Computed values

formula & space group & system & method & remark & result & lab value \\
\hline
Ti & Fm-3m & (001) surface, 12.2 Å film & DFT (PBE) & doubtful: it includes the strain energy of another functional's geometry & surface energy σ 1.61 J m⁻² & Ti (P63/mmc): mean surface energy 1.7 J/m² \\
Al$_3$Th & P6$_3$/mmc & - & r²SCAN+SOC & - & volume per atom 21.2 Å3/atom & - \\
Sn$_2$CdMgO$_6$ & R3 & In-on-Sn substitution (InSn) (site 1 of 2), sublattice concentration 1/8 & vdW-DF-cx & doubtful: it includes the strain energy of another functional's geometry & energy of substitution 2.09 eV & - \\
MgZnCl4 & C2/m & sheet, 1 layer & DFT (LDA) & doubtful & hole effective mass m$_h$* harmonically averaged over directions 1.070 m_0 & - \\
Sr2PH & P3m1 & Ca substituting for Sr (6-fold site), 1 in 18 & MACE-MPA-0 (machine-learned potential) & - & energy of substitution 0.17 eV & - \\
Ta3Nb & Fm-3m & - & optB88-vdW & - & DOS within ~0.4 eV of E$_F$ 1.346 states/eV per atom; max. Γ phonon freq. (computed cell) 181.2 cm-1; alloy formation energy referenced to the Im$\bar{3}$m phases of niobium and tantalum 0.723 meV atom⁻¹ & - \\
InTi$_3$ & Imm2 & - & DFT (PBEsol) & - & DOS within ~0.4 eV of E$_F$ 1.328 states/eV per atom; unscreened plasma energy averaged over polarisation directions 1.961 eV; mean ρ$_0$ × λ over crystal directions 29.16 10⁻¹⁶ Ω m²; alloy formation energy referenced to the P63/mmc phases of titanium and indium -81.04 meV atom⁻¹ & - \\
CoNiSi4 & R-3m & Ge substituting for Si (4-fold site), 1 in 16 & PET-OMAD-S (machine-learned potential) & - & energy of substitution 0.56 eV & - \\
face-centered cubic Ag & - & substitutional Au atom (AuAg), sublattice concentration 1/27 & DFT (PBE) & - & unit-cell parameter a 4.145 angstrom; mean dopant–neighbour distance over the 12 closest atoms 2.933 angstrom; change in cell volume per atom -0.033 % & - \\
Mg2CdSnO4 & Pm & neutral O vacancy (next to 2 Cd, 1 Mg and 1 Sn), 32-atom cell & rev-vdW-DF2 & - & mean outward NN displacement Δr around the defect -0.094 angstrom; largest displacement magnitude among host-lattice atoms 0.419 angstrom & - \\
LaSO & Cmce & (110) surface, 8.0 Å film & HSE06@PBE & - & calculated E$_{gap}$ 3.02 eV & LaSO (Cmce): optical gap 2.56 eV (the onset of absorption within the sulphur pairs, at an unstated temperature, by diffuse reflectance, on a powder) \\
SnAg$_3$ & - & slab model of the (100) surface, thickness ≈ 7 Å, Cu substituted for the outermost Ag & DFT (PBEsol) & - & work function φ 4.52 eV & - \\
ScTaO4 & C2/c & neutral Sc vacancy, 24-atom cell & hybrid DFT (HSE06) & - & calculated largest spacing between adjacent energy levels near the Fermi level 2.991 eV; calculated occupied-unoccupied gap 0.000 eV; total magnetization of the cell 3 Bohr magnetons; largest local magnetic moment (spin contribution) 0.625 Bohr magnetons & - \\
Bi$_2$Sb$_2$SeTe$_5$ & Cm & free-standing 2D crystal, layer count 2 & PBE+D3(BJ) & doubtful & ionization potential (IP) 4.81 eV & - \\
InB$_5$N$_6$ & P31m & - & DFT (PBEsol) & - & hole effective mass m$_h$* harmonically averaged over directions 0.960 m_0; energy relative to the composition-weighted average of InN and BN in their P63mc forms 280.8 meV atom⁻¹ & - \\
(010) ZnCd$_3$S$_2$Se$_2$ surface & Cm & 10.3 Å thin film & hybrid DFT (HSE06) & - & calculated direct gap E$_g$,dir 2.732 eV & - \\
ZrTaIr2Si2 & Pmn21 & (100) surface, 5.8 Å film & DFT (r2SCAN) & - & DOS within ~0.2 eV of E$_F$ 0.753 states/eV per atom & - \\
(010) NbWO$_4$ surface & Cmmm & 7.0 Å thin film & DFT (PBE) & - & DOS within ~0.2 eV of E$_F$ 0.467 states/eV per atom & - \\
Mg$_3$AuAg$_2$Y$_3$ & Amm2 & - & r²SCAN+rVV10 & doubtful: it includes the strain energy of another functional's geometry & energy relative to the composition-weighted average of YAgMg and YAuMg in their P$\bar{6}$2m forms -0.583 meV atom⁻¹ & - \\
NiBe$_4$Si & F$\bar{4}$3m & As-on-Si substitution (AsSi), sublattice concentration 1/8 & DFT (PBEsol) & - & energy of substitution 1.16 eV & - \\
(010) ordered Sb$_2$Se$_{1.5}$Te$_{1.5}$ surface & C2/m & 8.3 Å thin film & hybrid DFT (HSE06) & - & electron affinity (EA) 3.85 eV & - \\
Nb$_2$Zr$_2$Hf$_2$C$_3$N$_3$ & Pm & - & DFT (PBEsol) & - & volume per atom 11.6 Å3/atom & - \\
Cd2SSe & P4/mmm & - & DFT (r2SCAN) & doubtful: the gap is so narrow that the bands may be crossed or inverted & calculated E$_{gap}$ 0.12 eV & - \\
(010) AlIn$_2$PAs$_2$ surface & Cm & 8.4 Å thin film & DFT (PBE) & - & ⟨d$_{NN}$⟩ 2.471 angstrom; geometric slab thickness excluding atomic radii 6.969 angstrom; minimum distance between any two atoms 2.336 angstrom & - \\